{"compound": "ordered Cs₀.₅K₀.₅GeH₃", "space_group": "No. 6", "method": "HSE06", "ρ [g/cm³]": 2.673, "mean nearest-neighbour (NN) spacing [Å]": 1.895, "cell parameter a [Å]": 5.050, "cell length b [Å]": 5.764, "lattice parameter c [Å]": 7.335, "lattice parameter β (conventional cell) [degrees]": 109.8}
{"compound": "ordered Ga₀.₂₅Al₀.₇₅Sb₀.₂₅As₀.₇₅", "space_group": "No. 156", "system": "+1.2% biaxial strain in the (0001) plane", "method": "r2SCAN", "strain energy Es [meV atom⁻¹]": 3.335, "mean biaxial stress (tension positive) [GPa]": 1.812}
{"compound": "TaCo3", "space_group": "I4/mmm", "system": "on the lattice of TaIr3", "method": "MACE-MPA-0 (machine-learned potential)", "Hill shear modulus [GPa]": 44.93, "Hill-averaged Young's modulus [GPa]": 112.2, "stiffness matrix element C11 [GPa]": 110.6, "stiffness matrix element C12 [GPa]": 50.42, "stiffness matrix element C13 [GPa]": 56.09, "stiffness matrix element C33 [GPa]": 124.5}
{"compound": "NbHf₂Se₂Te₄", "space_group": "No. 156", "method": "HSE06", "remark": "doubtful: it includes the strain energy of another functional's geometry", "heat of formation [eV atom⁻¹]": -0.81}
{"compound": "V₄Ni₃", "space_group": "No. 191", "method": "RPA@r2SCAN", "heat of formation [eV atom⁻¹]": -0.16}
{"compound": "Cu₈Ga", "space_group": "No. 139", "method": "SCAN+rVV10", "mean density of states in a window of roughly ±0.2 eV centred on EF [states/eV per atom]": 0.293}
{"compound": "IrGe", "space_group": "No. 62", "method": "vdW-DF2", "atomic volume [Å3/atom]": 18.0, "experiment": "volume = 15.37 Å³/atom (diffraction)"}
{"compound": "HgGaBr₄", "space_group": "No. 2", "system": "+4.5% biaxial strain in the (001) plane", "method": "HSE06+D3", "calculated minimum direct energy gap [eV]": 3.518, "strain energy Es [meV atom⁻¹]": 4.058, "mean biaxial stress (tension positive) [GPa]": 0.418}
{"compound": "Rh₇Ag", "space_group": "No. 225", "method": "r2SCAN+D3(BJ)-ATM+SOC", "heat of formation [eV atom⁻¹]": 0.15}
{"compound": "B2 MnPd", "system": "+2.4% biaxial strain in the (001) plane, other dimensions held", "method": "PBEsol", "remark": "not the ground state", "mean density of states in a window of roughly ±0.2 eV centred on EF [states/eV per atom]": 0.549, "average Fermi velocity [10⁵ m/s]": 5.084, "spin polarisation of the electronic states near the Fermi level [%]": -50.71, "highest spin moment of any atom [μB]": 3.931, "MCA energy (positive for easy-axis anisotropy) [meV atom⁻¹]": 0.034, "K_MCA (> 0 for an easy axis) [MJ/m³]": 0.363, "experiment": "unstrained MnPd (P4/mmm): ordered moment = 4.4 μB (for Mn, neutron diffraction)"}
{"compound": "BaMgAsH", "space_group": "No. 129", "method": "PBEsol", "electron band mass [m_0]": 0.58}
{"compound": "ZnN₃", "space_group": "No. 14", "system": "on the lattice of HgN3", "method": "revM06", "remark": "doubtful: a control may not isolate what it is meant to, or may not be quite as described", "calculated band gap Eg [eV]": 4.82}
{"compound": "TiVO₃", "space_group": "No. 161", "method": "evGW0@r2SCAN", "calculated band gap Eg [eV]": 0.68}
{"compound": "AuSnBi", "space_group": "No. 166", "method": "rVV10", "incompressibility [GPa]": 40}
{"compound": "Co₃Fe", "space_group": "No. 59", "method": "SevenNet-l3i5 (machine-learned potential)", "incompressibility [GPa]": 174}
{"compound": "ordered Zn₀.₂₅Cd₀.₇₅S", "space_group": "No. 121", "method": "r2SCAN", "heat of formation [eV atom⁻¹]": -0.84}